DFT results

Experimentally, LaAlSi2 (P-3m1) has a volume of 21.80 Å³/atom (diffraction). Calculations on trigonal LaAlSi2 [P-3m1] with DFT (PBEsol) yield a volume of 21 Å³/atom.
With MACE-MPA-0 (machine-learned potential), we obtain for La2Mn2Al2C [C2/m] a volume of 20 Å³/atom.
With DFT (PBEsol), we obtain for monoclinic ordered PbCd0.5Zn0.5Se2 [Pm] (pressurized to 2 GPa) a volume of 28 Å³/atom.
With DFT (r2SCAN), we obtain for NiPtAl12 [P-1] a volume of 15 Å³/atom.
Calculations on Sc2HfZr3Zn6 [I4mm] (+2% biaxial strain in the (001) plane) with DFT (r2SCAN) yield a volume of 18 Å³/atom.
Calculations on trigonal NbGeC2 [P3m1] (-1% isotropic strain within the (0001) plane) with DFT (r2SCAN) yield a volume of 13 Å³/atom.
Calculations on Mg2CdGeS4 [Cm] with rev-vdW-DF2 yield a volume of 19 Å³/atom.
Experiment gives Bi2GeTe4 (R-3m) a volume of 29.61 Å³/atom (diffraction). Calculations on Bi2GeTe4 [I-4m2] with PET-OMAD-S (machine-learned potential) yield a volume of 32 Å³/atom.
Calculations on rhombohedral ordered CoPSe0.75S0.25 [R3] with PET-OMat-S (machine-learned potential) yield a volume of 14 Å³/atom.
With PBEsol+D3(BJ), we obtain for hexagonal ordered BBr1.5I1.5 [P-6] (pressurized to 3 GPa) a volume of 26 Å³/atom.
Calculations on cubic PbSrInSbO6 [F-43m] with hybrid DFT (HSE06) yield a volume of 14 Å³/atom.
Calculations on tetragonal ZrHf4Co [P4/mmm] (-2.4% uniaxial strain parallel to [001]) with DFT (PBEsol) yield a volume of 19 Å³/atom.
Calculations on hexagonal Mg4NiPdGe2 [P-6m2] with DFT (r2SCAN) yield a volume of 17 Å³/atom.
Measurements on unstrained V9O17 (P-1) find a volume of 9.96 Å³/atom (diffraction). Calculations on V9O17 [P-1] (-0.75% biaxial strain in the (001) plane) with DFT (r2SCAN) yield a volume of 10 Å³/atom.
With DFT (r2SCAN), we obtain for monoclinic Ge6Se5Te [C2/m] (pressurized to 2 GPa) a volume of 23 Å³/atom.
With GFN1-xTB (tight binding), we obtain for orthorhombic TiSe3 [Cmcm] (-1.2% isotropic strain within the (010) plane) a volume of 18 Å³/atom.